{"formula": "ordered Cs0.5K0.5InO", "sg": "Cm, monoclinic", "xc": "HSE06", "calculated smallest direct gap [eV]": 1.882}
{"formula": "MgZnO2", "sg": "P3m1", "xc": "HSE06@PBE", "calculated smallest direct gap [eV]": 3.584, "experiment": "MgZnO2 (alloy, P63mc): band gap 4.5 eV (film)"}
{"formula": "S (sulfur)", "sg": "P21/c, monoclinic", "case": "under 2 GPa", "xc": "HSE06+D3(BJ)", "calculated smallest direct gap [eV]": 3.234}
{"formula": "GeSb4Se7", "sg": "P-3m1, trigonal", "xc": "r2SCAN+rVV10", "calculated smallest direct gap [eV]": 0.213}
{"formula": "SrLuF5", "sg": "Immm", "xc": "HSE06", "calculated smallest direct gap [eV]": 8.270}
{"formula": "AlGa2P2As", "sg": "Pmm2, orthorhombic", "xc": "TM", "calculated smallest direct gap [eV]": 1.449}
{"formula": "fluorite titanium dioxide", "xc": "GFN1-xTB (tight binding)", "calculated smallest direct gap [eV]": 0.562, "experiment": "TiO2 (anatase, I41/amd): smallest direct gap 3.5 eV"}
{"formula": "Sn2TiZr2Se10", "sg": "P3m1, trigonal", "case": "-2.4% axial strain in the [1-100] direction", "xc": "MVS", "calculated smallest direct gap [eV]": 0.361}
{"formula": "HgK2Rb2P2", "sg": "R-3m, rhombohedral", "xc": "PBEsol+D3", "calculated smallest direct gap [eV]": 1.175}
{"formula": "Al2Zn3S5Se", "sg": "R3, rhombohedral", "case": "(0001)-plane biaxial strain: +2%", "xc": "PBEsol", "calculated smallest direct gap [eV]": 2.185}
{"formula": "wurtzite ZnS", "sg": "P63mc", "case": "+3.6% shear strain between [1-100] and [11-20]", "xc": "DD-r2SCANH", "calculated smallest direct gap [eV]": 3.715, "experiment": "unstrained ZnS (2H, P63mc): band gap 3.91 eV (2 K, gap at Gamma)"}
{"formula": "ordered Mg0.2Cd0.8S0.8Te0.2", "sg": "R3m, rhombohedral", "case": "+1.2% axial strain in the [0001] direction", "xc": "r2SCAN", "calculated smallest direct gap [eV]": 0.365}